Formula; Space group; measured; Method; Calculated E_g^dir [eV]
muriate of potash (KCl); -; band gap = 8.4 eV (direct); GW (G0W0 from PBE); 8.184
Ba2ZrSnO6; Fm-3m; BaZr0.5Sn0.5O3 (alloy, Pm-3m): band gap = 4.2 eV (UV-vis diffuse reflectance at room temperature); rev-vdW-DF2; 4.169